Calculated properties

## La2TiO4S in P4/nmm
r2SCANh results
net magnetic moment: 0.00 μB/atom

## ZrCo4Cu in F-43m
DFT-r2SCAN results
volume: 12.7 Å³/atom

## BiCuOS in P4/nmm
HSE06+D3 results
calculated least direct gap: 1.86 eV
calculated band gap with spin-orbit coupling: 1.19 eV
density: 8.74 g/cm³
energy above competing phases: -61 meV/atom
observed: band gap = 1.07 eV (powder, infrared diffuse reflectance)

## CsFeMo2O8 in P-3
r2SCAN+U results
largest atomic moment: 4.05 μB
magnetisation: 0.00 T
lead of parallel spins over the best other order: -2 meV per magnetic atom

## Cs2CaThO4 in Pnnm, element: Th
PBEsol, harmonic results
lowest optical phonon at Γ (negative if imaginary) by PBEsol: 36 cm⁻¹
highest phonon at Γ without the LO shift by PBEsol: 516 cm⁻¹
lowest phonon among the waves that double the cell (negative if imaginary) by PBEsol: 21 cm⁻¹
most imaginary phonon (negative, or 0 if there is none) by PBEsol: 0 cm⁻¹
top of the phonon spectrum by PBEsol: 537 cm⁻¹
mean phonon frequency by PBEsol: 211 cm⁻¹

## Ti2Ge3O10 in Cm
DFT-PBEsol results
density: 5.34 g/cm³

## RbKS in Pnma
AFQMC on cohesion (against r2SCAN+rVV10) results
correction by AFQMC to the cohesive energy: -0.09 eV per atom

## BaSi3 in I4/mmm
DFT-r2SCAN results
net magnetic moment: 0.00 μB/atom

## AsCl3 in P212121
r2SCAN+rVV10 results
formation energy: -0.91 eV/atom

## NaBa4Bi3O11 in I4mm
DFT-r2SCAN results
net magnetic moment: 0.00 μB/atom

## Mg2Pt in I4/mcm
DFT-PBE results
formation energy: -0.66 eV/atom

## MnF3 in I4_1/a
a test of r2SCAN+U's magnetic order (no splitting calculated) results
mean altermagnetic splitting in HSE06: 0.000 eV

## cubic BaZrO3
derived from diffusion Monte Carlo on cohesion (with LDA's fixed nodes, against r2SCAN+rVV10) results
lowering of the cohesive energy by diffusion Monte Carlo: 0.17 eV per atom

## SrGa2GeSe6 in P1
HSEsol results
calculated band gap: 2.83 eV

## LaGd2O3Cl3 in Pmmn
DFT-PBE results
density: 6.05 g/cm³
energy above competing phases: 16 meV/atom
cohesive energy: 5.90 eV/atom

## PbSiO4 in I41/amd
DFT-r2SCAN results
shear modulus: 67 GPa
Young's modulus: 178 GPa